Simulation summary

compound; symmetry; case; method; remark; result; observed
In2Ga2P3As; Pm, no. 6; -; r2SCAN; -; "lattice parameter a 7.007 angstrom; unit-cell edge length b 4.048 angstrom; c-axis lattice parameter 7.049 angstrom; ρ 4.724 g/cm³; average nearest-neighbor distance ⟨dNN⟩ 2.435 angstrom; lattice parameter β (conventional cell) 109.3 deg"; -
CuP2CrSe6; C2, no. 5; -; r2SCAN+rVV10; -; "lattice parameter a 6.207 angstrom; unit-cell edge length b 10.75 angstrom; c-axis lattice parameter 6.950 angstrom; ρ 4.872 g/cm³; average nearest-neighbor distance ⟨dNN⟩ 2.279 angstrom; lattice parameter β (conventional cell) 106.9 deg"; a = 6.221, b = 10.77, c = 6.935 Å (diffraction, on the paper's own axes)
SmTi2AlN; P4/mmm; at 4.5 GPa; PBEsol; -; "lattice parameter a 4.134 angstrom; c-axis lattice parameter 4.635 angstrom; ρ 6.020 g/cm³; average nearest-neighbor distance ⟨dNN⟩ 2.288 angstrom; shortest center-to-vertex distance in the Sm coordination polyhedron 2.317 angstrom; maximum distance from Sm to its first-shell neighbors 2.317 angstrom"; -
RuCl2F6; R-3, no. 148; -; r2SCAN+D3(BJ); doubtful; "lattice parameter a 7.393 angstrom; c-axis lattice parameter 9.124 angstrom; avg. NN distance at the Ru site (6 neighbors) 1.859 angstrom"; -